{"compound": "alpha-As2Te3", "space_group": "C2/m", "system": "+1% biaxial strain in the (001) plane", "method": "DD-r2SCANH", "calculated band gap [eV]": 0.57, "measured": "unstrained As2Te3 (alpha, monoclinic, C2/m): band gap = 0.46 eV"}
{"compound": "ringwoodite (Mg2SiO4)", "system": "ε_biax = +2% in the (110) plane", "method": "r2SCAN+D4", "volume [Å³ per atom]": 9.6, "measured": "unstrained Mg2SiO4 (Fd-3m): volume = 9.36 Å³/atom (diffraction)"}
{"compound": "monoclinic Sr2YInAg2Se6", "space_group": "Cm", "method": "DFT (PBEsol)", "density [g/cm³]": 5.963, "mean distance to the nearest neighbour [Å]": 2.760, "lattice constant a [Å]": 18.08, "lattice constant b [Å]": 4.046, "lattice constant c [Å]": 8.371, "β of the conventional cell [°]": 103.6}
{"compound": "rhombohedral Hf2GaN", "space_group": "R3m", "method": "HSE06 hybrid DFT", "density of states within about 0.2 eV of the Fermi level [states/eV per atom]": 0.291, "mean Fermi velocity [10⁵ m/s]": 6.008}
{"compound": "TiFe4S4", "space_group": "I4/m", "method": "DFT-LDA", "density of states within about 0.4 eV of the Fermi level [states/eV per atom]": 0.946, "spin polarisation near the Fermi level [%]": -33.81, "largest spin moment on one atom [μB]": 2.584}
{"compound": "tetragonal BaSrCa2Sb2O", "space_group": "I4mm", "system": "ε_biax = -2.4% in the (001) plane", "method": "rSCAN", "volume [Å³ per atom]": 28.5}
{"compound": "cubic Na3ScO3", "space_group": "Pm-3m", "method": "r2SCAN0", "calculated band gap [eV]": 4.62}
{"compound": "monoclinic V4C2AsP3", "space_group": "Pm", "method": "BEEF-vdW", "remark": "doubtful: the cell and its end members may not have kept one structure", "energy of mixing from V2CAs2 and V2CP2 in the R-3m structure [meV/atom]": 32.90}
{"compound": "cubic Ti5Cu3", "space_group": "Im-3m", "method": "PET-OMAD-S (machine-learned potential)", "shear modulus (Hill average) [GPa]": 26.40, "Young's modulus (Hill average) [GPa]": 73.79, "elastic constant C11 [GPa]": 132.8, "elastic constant C12 [GPa]": 113.6, "elastic constant C44 [GPa]": 50.53, "Poisson's ratio (Hill average)": 0.398}
{"compound": "tetragonal TaRu3Si2", "space_group": "P4/mmm", "method": "DFT (PBEsol)", "bulk modulus [GPa]": 277}
{"compound": "orthorhombic TiGaSi", "space_group": "Cmcm", "method": "optPBE-vdW", "volume [Å³ per atom]": 15.5}
{"compound": "HfTaTi4", "space_group": "C2/m", "method": "r2SCAN+SOC", "density of states within about 0.4 eV of the Fermi level [states/eV per atom]": 1.092}
{"compound": "trigonal AcHgO6I", "space_group": "P312", "system": "under biaxial strain of +3% in the (10-10) plane, other dimensions fixed", "method": "r2SCAN meta-GGA", "lowest optical phonon at the zone centre (negative if imaginary) [cm⁻¹]": 38.04, "mean electronic relative permittivity": 3.833, "long-wavelength refractive index (mean over directions)": 1.958}
{"compound": "tetragonal ordered KAl0.5Ga0.5Se2", "space_group": "I-4", "method": "DFT (PBEsol)", "static dielectric constant": 10.3}
{"compound": "triclinic MgGa2Te3Se", "space_group": "P1", "method": "SevenNet-l3i5 (machine-learned potential)", "bulk modulus [GPa]": 27}
{"compound": "Mg2ZnCdPt2O8", "space_group": "Imm2", "method": "DFT (PBEsol)", "lowest optical phonon at the zone centre (negative if imaginary) [cm⁻¹]": 107.5}
{"compound": "hexagonal CaYB4", "space_group": "P6/mmm", "method": "HSE06 hybrid DFT", "calculated band gap [eV]": 0.00}
{"compound": "tetragonal CaZn3Ge", "space_group": "I4mm", "method": "DFT (PBEsol)", "resistivity at 300 K [μΩ cm]": 12.4}
{"compound": "cubic LiZrRhSn", "space_group": "F-43m", "system": "ε_biax = -2.25% in the (001) plane", "method": "TPSSh", "calculated band gap [eV]": 1.74}
{"compound": "tetragonal Ga7PAs6", "space_group": "I-4m2", "method": "HSE06 hybrid DFT", "volume [Å³ per atom]": 22.6}
{"compound": "monoclinic MgBe2S3", "space_group": "Cc", "method": "DFT-LDA", "remark": "doubtful: it includes the strain energy of another functional's geometry", "formation energy [eV per atom]": -1.25}
{"compound": "monoclinic ordered TiTe0.75Se0.25", "space_group": "C2", "method": "DFT (PBEsol)", "volume [Å³ per atom]": 19.5}
{"compound": "rhombohedral KNbO3", "space_group": "R3m", "system": "ε_biax = +1.6% in the (11-20) plane", "method": "r2SCAN meta-GGA", "lowest optical phonon at the zone centre (negative if imaginary) [cm⁻¹]": 170.1, "mean lattice thermal conductivity at 300 K [W/(m K)]": 8.362, "lattice thermal conductivity across the c axis at 300 K [W/(m K)]": 8.777, "lattice thermal conductivity along the c axis at 300 K [W/(m K)]": 7.532, "mean lattice thermal conductivity at 300 K with a single isotope of each element [W/(m K)]": 8.408, "measured": "unstrained KNbO3 (orthorhombic, Amm2): thermal conductivity = 4 W/(m K)"}
{"compound": "theta-MnN", "space_group": "I4/mmm", "system": "+1.6% biaxial strain in the (001) plane", "method": "DFT (PBEsol)", "volume [Å³ per atom]": 8.7}
{"compound": "monoclinic CdZn2S3", "space_group": "Cc", "method": "PET-MAD-S 1.6 (machine-learned potential)", "highest zone-centre vibration of the computed cell [cm⁻¹]": 326.0}
{"compound": "rhombohedral RbCrS2", "space_group": "R3m", "system": "ε_biax = -2% in the (10-10) plane", "method": "DFT (PBEsol)", "remark": "without LO-TO splitting", "highest zone-center phonon frequency [cm⁻¹]": 321}
{"compound": "cubic ordered Hf0.5Zr0.5Mn2", "space_group": "F-43m", "method": "DFT (PBEsol)", "volume [Å³ per atom]": 13.7}
{"compound": "monoclinic ordered Mg0.25Zn0.75Se0.5S0.25Te0.25", "space_group": "Cm", "method": "DFT (PBEsol)", "volume [Å³ per atom]": 23.8}
{"compound": "tetragonal TiRuAu2", "space_group": "P4/mmm", "method": "r2SCAN meta-GGA", "density [g/cm³]": 14.40, "mean distance to the nearest neighbour [Å]": 2.714, "lattice constant a [Å]": 3.838, "lattice constant c [Å]": 4.251, "mean distance from the Au site to its 12 nearest neighbours [Å]": 2.814}
{"compound": "IrCu7", "space_group": "Fm-3m", "method": "vdW-DF-cx", "volume [Å³ per atom]": 11.9}
{"compound": "rhombohedral Ti3Mg2", "space_group": "R-3m", "method": "r2SCAN-L", "density of states within about 0.2 eV of the Fermi level [states/eV per atom]": 1.124, "spin polarisation near the Fermi level [%]": -0.13, "largest spin moment on one atom [μB]": 0.811}
{"compound": "orthorhombic Cu2GeS2Se", "space_group": "Imm2", "system": "ε_biax = +1% in the (001) plane", "method": "DFT-LDA", "density of states within about 0.2 eV of the Fermi level [states/eV per atom]": 0.058, "energy relative to the unstrained cell [meV/atom]": 1.144, "mean in-plane stress, positive in tension [GPa]": 0.946}